{"compound": "A15 V3Sn", "space_group": "Pm-3n", "system": "-0.5% biaxial strain in the (111) plane", "method": "hybrid DFT (HSE06)", "cell volume per atom [Å³ per atom]": 14.8, "experiment": "unstrained V3Sn (Pm-3n): volume 14.99 Å³/atom (diffraction)"}
{"compound": "Cs3O4Sb", "space_group": "Imm2", "method": "DFT-LDA", "computed minimum direct energy gap [eV]": 2.640}
{"compound": "BiIn2O8Sb", "space_group": "Immm", "method": "DFT-LDA", "remark": "doubtful: it includes the strain energy of another functional's geometry", "E_f [eV/atom]": -1.64}
{"compound": "rubidium cobalt gallium fluoride (RbCoGaF6)", "space_group": "P-31c", "method": "WC", "maximum local spin moment [μB]": 2.641}
{"compound": "titanium vanadium manganese sulfide (TiVMn2S8)", "space_group": "P-1", "system": "P-1 ordered phase, 33% dissimilar pairs", "method": "r²SCAN+rVV10", "net spin moment [μB per atom]": 0.59}
{"compound": "ordered In0.5Al0.5P", "space_group": "P3m1", "method": "DFT (PBEsol)", "cell volume per atom [Å³ per atom]": 22.8}
{"compound": "intermetallic RhPtAl2", "space_group": "Fm-3m", "method": "MACE-MPA-0 (machine-learned potential)", "lowest zone-center optical phonon frequency (negative if imaginary) [cm^-1]": 111.6}
{"compound": "BaPd5", "space_group": "P6/mmm", "system": "on the lattice of BaAu5", "method": "LDA (VWN)", "near-Fermi-level density of states (DOS, window half-width ≈ 0.2 eV) [states/eV per atom]": 1.152}